Computed values

HSE06 run on Cu4SSeTe2 (space group P3m1, trigonal) finished: calculated Eg = 0.00 eV
GW (G₀W₀@HSE06) run on Zn2Cu4Si2Se5S3 (space group P1, triclinic), +2.25% shear strain between [001] and [100] finished: calculated Eg = 2.18 eV
r2SCAN run on In5GaP6 (indium gallium phosphide) (space group P-4m2, tetragonal) finished: calculated Eg = 1.10 eV
HSE12s+SOC run on CrB2 (chromium boride) (space group R-3m, rhombohedral) finished: calculated Eg = 0.00 eV; vs measured: CrB2 (P6/mmm): band gap = 0 eV (a metal, no gap)
TPSSh run on SrHfO3 (strontium hafnium oxide) (space group Cmcm, orthorhombic), +2% biaxial strain in the (001) plane, other dimensions held finished: calculated Eg = 4.93 eV; vs measured: unstrained SrHfO3 (cubic perovskite, Pm-3m): band gap = 6.1 eV
GW (G₀W₀@r2SCAN) run on MgCdZn2Te2S2 (space group P2) finished: calculated Eg = 2.18 eV
HSE06 run on LiICl2 (space group P63/mmc, hexagonal) finished: calculated Eg = 1.92 eV
DD-RSH-CAM+SOC run on PbHgZn2S4 (lead mercury zinc sulfide) (space group R3m, rhombohedral) finished: calculated Eg = 1.69 eV
HSE06 run on Ba4SiGeS4Se4 (space group Pm), +1.5% uniaxial strain along [010] finished: calculated Eg = 3.18 eV
PBEsol run on Mg3ZnO4 (magnesium zinc oxide) (space group P-6m2, hexagonal), +1% uniaxial strain along [11-20] finished: calculated Eg = 2.31 eV
r2SCAN run on RaCd2Sb2 (radium cadmium antimonide) (space group P-3m1, trigonal), at 6 GPa finished: calculated Eg = 0.46 eV
HSE06 run on SnNi4SiO8 (space group F-43m, cubic) finished: calculated Eg = 3.45 eV
LDA run on BiAsTe3 (space group P21/m, monoclinic) finished: calculated Eg = 0.41 eV
PBEsol+DMFT run on Nb-Ga-Al compound Nb2GaAl3 (space group R-3m, rhombohedral), at 9 GPa finished: calculated Eg = 0.00 eV
PBEsol+DMFT run on PdAlTe4 (palladium aluminum telluride) (space group C2/m, monoclinic) finished: calculated Eg = 0.00 eV
HSE06 run on NbNO (space group I41md, tetragonal) finished: calculated Eg = 2.08 eV; vs measured: NbNO (P21/c): band gap = 2.1 eV (film)